Simulation summary

1. Sc2GaAlO6 (#146): PBE electron effective mass m* 0.67 m₀
2. demicheleite-(Br) (BiSBr) (Pnma), +3% biaxial strain in the (100) plane, other dimensions held: PBE+D3 electron effective mass m* 0.40 m₀
3. α-Na2CO3: PBE electron effective mass m* 0.61 m₀
4. Li2BiAsO6 (#146): PBEsol electron effective mass m* 0.47 m₀
5. ScGaAl2N4 (#6), (010) plane strained biaxially by +3%: PBEsol electron effective mass m* 0.30 m₀
6. Zn4S2SeTe (#25), (010) plane strained biaxially by -1%: TPSS electron effective mass m* 0.14 m₀
7. BN (#187), (0001) plane strained biaxially by +3%: r²SCAN electron effective mass m* 0.80 m₀
8. GeTi3O8 (#149), -4.5% axial strain along [0001] at fixed cross-section: GFN1-xTB (tight binding) electron effective mass m* 2.48 m₀
9. spinel CoRh2O4, (001) plane strained biaxially by +2%: PBEsol (remark: doubtful: the gap is so narrow that the bands may be inverted) electron effective mass m* 0.36 m₀
10. ScBiAl2O6 (#164): mBJ electron effective mass m* 1.27 m₀
11. α-Si3N4, under uniaxial strain of +0.8% in the [0001] direction: GFN1-xTB (tight binding) electron effective mass m* 0.92 m₀; vs measured: Si3N4 (amorphous): electron mass = 0.5 m_e (film, approximate value)
12. ScF3 (#62), with the lattice vectors of YF3: PBE electron effective mass m* 6.23 m₀
13. CaC2-type BaO2, +2% axial strain along [100] at fixed cross-section: GLLB-SC electron effective mass m* 0.57 m₀
14. SrMg2P2 (#164), with the lattice vectors of SrMg2As2: PBEsol+D3(BJ) electron effective mass m* 0.39 m₀
15. SrTiO3 (Pm-3m), on the lattice of SrSnO3: PBEsol electron effective mass m* 0.61 m₀; vs measured: SrTiO3 (Pm-3m): electron mass = 1.8 mₑ (roughly, a density-of-states mass, at light doping, below 9 K, from the electronic specific heat, on Nb-doped single crystals)
16. ZrTi3O8 (#21), (010) plane strained biaxially by +1.6%: PBE electron effective mass m* 0.67 m₀